Simulation summary

revPBE run on samarium scandate (Pnma, no. 62) (remark: of the electrons alone, at long wavelengths) finished: refractive index = 2.19, birefringence = 0.0634; vs expt.: SmScO3 (Pnma): refractive index = 2.07 (film, ellipsometry at 400 nm)
B3LYP run on Rh2VSn (I4/mmm, no. 139) finished: lattice constant a = 4.246 Å, lattice constant c = 7.057 Å; vs expt.: a = 4.062, c = 7.291 Å (tetragonally distorted Heusler)
r2SCAN run on barium zinc fluoride (Cmc21, no. 36) finished: formation energy = -3.42 eV per atom
r²SCANh run on BaFe2Se3 (Pnma) finished: Debye temperature = 204 K; vs expt.: Debye temperature = 435 K (powder, from Debye-model fit to temperature dependence of 57Fe centre shift, Mössbauer centre shift)
r²SCAN0 run on rutile nickel(II) fluoride finished: formation energy = -2.88 eV per atom; vs expt.: formation enthalpy = -657 kJ/mol (tetragonal, 298 K)
AM05 run on NaAl11O17 (P63/mmc) finished: lattice constant a = 5.616 Å, lattice constant c = 22.669 Å; vs expt.: a = 5.595, c = 22.49 Å (β-alumina)
r²SCAN+rVV10 run on YAB (YAB) (R32, no. 155) finished: elastic constant C33 = 278 GPa, elastic constant C44 = 76.4 GPa, elastic constant C66 = 103 GPa; vs expt.: C33 = 270.9 GPa (295 K, ultrasonic pulse-echo), C44 = 74.9 GPa (295 K, ultrasonic pulse-echo)
HSE06 run on half-Heusler TiCoSb (F-43m) finished: isotropic shear modulus = 87.6 GPa, isotropic Young's modulus = 223 GPa, isotropic Poisson's ratio = 0.273, elastic constant C11 = 305 GPa, elastic constant C12 = 93.2 GPa, elastic constant C13 = 93.2 GPa; vs expt.: Young's modulus = 196 GPa (half-Heusler, polycrystal, spark plasma sintered, PEM)
PBEsol run on monoclinic lead chromate finished: lattice constant a = 6.752 Å, lattice constant b = 7.417 Å, lattice constant c = 8.676 Å, cell angle β = 126.86 degrees; vs expt.: b = 7.438 Å (single crystal, single-crystal X-ray diffraction, on the paper's own axes)
vdW-DF2 run on CuV2S4 (Fd-3m) finished: theoretical band gap = 0.00 eV; vs expt.: band gap = 0 eV (spinel, a metal, no gap)
revPBE run on EuCd2P2 (P-3m1, no. 164) finished: lattice constant a = 4.396 Å, lattice constant c = 7.186 Å; vs expt.: a = 4.325, c = 7.177 Å (trigonal CaAl2Si2-type, 298 K, XRD)
HSE06+D3 run on zirconium trisulfide (P21/m, no. 11) (remark: without LO-TO splitting) finished: highest zone-center phonon = 557 cm⁻¹; vs expt.: highest zone-centre phonon = 527 cm⁻¹ (298 K, Ag mode, Raman)
rev-vdW-DF2 run on NaSmP2S6 (P21/c, no. 14) finished: lattice constant a = 11.584 Å, lattice constant b = 7.309 Å, lattice constant c = 11.032 Å, cell angle β = 111.57 degrees
BLYP run on chalcopyrite copper aluminum disulfide finished: lattice constant a = 5.436 Å, lattice constant c = 10.689 Å; vs expt.: a = 5.323 Å
HSE06+D3 run on Co2VGa (Fm-3m, no. 225) finished: volume = 11.4 Å³ per atom; vs expt.: volume = 12.08 Å³/atom (diffraction)
rVV10 run on brucite magnesium hydroxide (P-3m1, no. 164) finished: lattice constant a = 3.178 Å, lattice constant c = 4.679 Å; vs expt.: a = 3.125, c = 4.75 Å (brucite)